First-principles data

[GGA-PBEsol] aluminum nitride: lowest Γ-point phonon frequency excluding acoustic modes (imaginary reported as negative) = 235.4 1/cm, average κL at room temperature = 316.9 W m⁻¹ K⁻¹, lattice thermal conductivity κ⊥ (normal to c) at room temperature = 326.6 W m⁻¹ K⁻¹, c-axis component of the lattice thermal conductivity tensor at room temperature = 297.7 W m⁻¹ K⁻¹, isotopically pure lattice thermal conductivity κ_pure at room temperature, averaged over x, y and z = 317.3 W m⁻¹ K⁻¹; vs measured: thermal conductivity = 316 W/(m K) (single crystal, 295 K), thermal conductivity = 2.5 W/(cm K) (wurtzite, single crystal, 300 K), thermal conductivity = 285 W/(m K) (hexagonal)
[HSE06] RaMgPH (P3m1), +1% biaxial strain parallel to (0001), zero out-of-plane strain: calculated Eg = 2.6 eV
[HSE06] Nb-Cu compound Nb₅Cu (Cmmm): lowest Γ-point phonon frequency excluding acoustic modes (imaginary reported as negative) = 109.8 1/cm
[MACE-MPA-0 (machine-learned potential)] vanadium monoselenide (P6₃/mmc) (remark: not the ground state): V/N = 18 Å3/atom; vs measured: volume = 16.59 Å³/atom (diffraction)